Computed values

Ca2Hf2SiCl5 (space group Immm, No. 71)
functional: SCAN
remark: doubtful
near-Fermi-level density of states (DOS, window half-width ≈ 0.2 eV): 0.213 states/eV per atom

PtNbS2Se2 (space group P3m1)
functional: r2SCAN+D3(BJ)-ATM
remark: doubtful: it includes the strain energy of another functional's geometry
enthalpy of formation: -0.52 eV per atom

Rb2VNbO6 (space group Fm-3m)
functional: DFT (r2SCAN)
remark: doubtful
me*: 0.44 m₀

Co2SSe (space group C222), on the lattice of Fe2SSe
functional: DFT-PBE
near-Fermi-level density of states (DOS, window half-width ≈ 0.4 eV): 1.029 states/eV per atom
maximum atom-resolved spin moment: 1.516 Bohr magnetons

WMo2Pt6 (space group C2/m, No. 12)
functional: DFT-PBEsol
length of lattice vector a: 9.153 Å
lattice constant b: 2.747 Å
lattice parameter c: 11.41 Å
volumetric mass density: 19.15 g/cm^3
mean nearest-neighbour (NN) spacing: 2.716 Å
angle between the a and c axes of the conventional cell: 110.8 °

Cd3Mg4O7 (space group Imm2, No. 44), uniaxially strained by -1% along [010]
functional: DFT (r2SCAN)
volume: 13.6 Å^3/atom

BaSrFeBiO6 (space group F-43m)
functional: DFT (LDA)
remark: not the ground state
maximum atom-resolved spin moment: 2.469 Bohr magnetons

germanium monotelluride, isolated sheet
functional: DFT (r2SCAN)
remark: without LO-TO splitting
maximum zone-center phonon frequency (no LO-TO splitting): 194 1/cm

SrCaTiSnO6 (space group Pmmm), at 10 GPa
functional: PET-OMAD-S+D3(BJ) (machine-learned potential)
volume: 11.5 Å^3/atom

Cd4S2SeTe (space group Cm, No. 8), (001) in-plane biaxial strain of -3%
functional: PET-OMat-S (machine-learned potential)
strain-induced change in total energy: 10.61 meV atom⁻¹
half-trace of the in-plane stress tensor (compression negative): -1.970 GPa

h-BN-type magnesia, (11-20) in-plane biaxial strain of -1.6%
functional: DFT-PBE
lowest ω_opt(Γ) (< 0 if imaginary): 287.2 1/cm
average ε∞: 2.963
mean long-wavelength refractive index: 1.721
experimental value: unstrained MgO (Fm-3m): electronic permittivity 3 (from n squared); unstrained MgO (periclase, Fm-3m): refractive index 1.73 (single crystal, visible)

Mg3ZnO4 (space group Pm-3m), at 5 GPa
functional: PBE+D4
calculated minimum vertical band gap: 3.424 eV

α-ZrSi (space group Pnma), -1.6% biaxial strain in the (001) plane
functional: PET-MAD-S 1.6 (machine-learned potential)
strain-induced change in total energy: 8.384 meV atom⁻¹
half-trace of the in-plane stress tensor (compression negative): -4.903 GPa

LiBaAs (space group P-6m2), +2.4% biaxial strain in the (0001) plane, other dimensions held
functional: SevenNet-l3i5 (machine-learned potential)
lowest ω_opt(Γ) (< 0 if imaginary): 45.77 1/cm

tetragonal strontium titanium oxide, (001) in-plane biaxial strain of -3%
functional: PBE0
calculated minimum vertical band gap: 4.325 eV
experimental value: unstrained SrTiO3 (perovskite, I4/mcm): band gap 3.26 eV (single crystal, 3 K, optical absorption)

ordered Si0.5Ge0.5 (space group P-6m2, No. 187), (10-10) in-plane biaxial strain of -0.5%
functional: PET-OMat-S (machine-learned potential)
volume: 21.8 Å^3/atom

SnPtS2Se2 (space group P3m1), +3.38% shear strain between [11-20] and [0001]
functional: rev-vdW-DF2
strain-induced change in total energy: 1.113 meV atom⁻¹
stress in shear: 0.468 GPa

ordered Mg0.5Zn0.5Se (space group P3m1, No. 156), +1.6% (0001) biaxial strain, out-of-plane dimension fixed
functional: DFT-PBEsol
strain-induced change in total energy: 3.917 meV atom⁻¹
half-trace of the in-plane stress tensor (compression negative): 1.882 GPa

ordered Hf0.5Zr0.5O2 (space group Pc, No. 7)
functional: DFT-PBEsol
calculated band gap: 3.74 eV

TiSe2, sheet
functional: DFT (r2SCAN)
workfunction: 5.40 eV

WTi2VO8 (space group C2/m, No. 12), (010) in-plane biaxial strain of +1%
functional: DFT-PBE
near-Fermi-level density of states (DOS, window half-width ≈ 0.4 eV): 0.466 states/eV per atom
degree of spin polarisation around EF: 50.99 %
maximum atom-resolved spin moment: 1.773 Bohr magnetons
strain-induced change in total energy: 2.234 meV atom⁻¹
half-trace of the in-plane stress tensor (compression negative): 3.514 GPa

SnHfO2S (space group P4/mmm), at 2 GPa
functional: DFT-PBEsol
direction-averaged hole mass mh (harmonic mean): 0.107 m₀

Li2MnCl4 (space group Fmmm, No. 69), +3% (001) biaxial strain, out-of-plane dimension fixed
functional: DFT-PBE
net spin moment: 0.00 μB/atom

Co10Ni12AlC6 (space group Fm-3m, No. 225)
functional: DFT-PBE
length of lattice vector a: 10.32 Å

IrPdGe (space group P-62m)
functional: DFT (LDA)
near-Fermi-level density of states (DOS, window half-width ≈ 0.2 eV): 0.659 states/eV per atom

InB5N6 (space group Cm)
functional: HSE06@PBE
calculated band gap: 1.88 eV

InY2AlN4 (space group P-4m2), +1% uniaxial strain along [100], other dimensions held
functional: SevenNet-l3i5+D3(BJ) (machine-learned potential)
strain-induced change in total energy: 0.858 meV atom⁻¹
applied uniaxial stress (σ > 0 for tension): 1.825 GPa

half-Heusler yttrium platinum antimonide
functional: DFT-PBEsol
volume: 23.2 Å^3/atom
experimental value: volume 23.05 Å³/atom (diffraction)

ScGeSbTe4 (space group F222), I-4m2 order
functional: DFT-PBEsol
volume: 29.4 Å^3/atom

demicheleite-(Br) (BiSBr) (space group Pnma), +1.5% uniaxial strain along [010]
functional: PBE+D3(BJ)
length of lattice vector a: 8.141 Å
lattice constant b: 4.115 Å
lattice parameter c: 9.634 Å
volumetric mass density: 6.606 g/cm^3
mean nearest-neighbour (NN) spacing: 2.766 Å
shortest Bi nearest-neighbour distance: 2.626 Å
experimental value: BiSBr (Pnma): a = 8.02, b = 4.01, c = 9.7 Å (diffraction, on the paper's own axes); unstrained BiSBr (Pnma): density 6.83 g/cm³ (298 K, X-ray)

MnPdCuGe (space group I4_1/amd, No. 141)
functional: DFT-PBE
volume: 14.4 Å^3/atom

GeSb2STe3, isolated sheet, uniaxial ΔL/L0 = -3% along the in-plane direction orthogonal to a shortest lattice vector
functional: HSE03
calculated minimum vertical band gap: 0.491 eV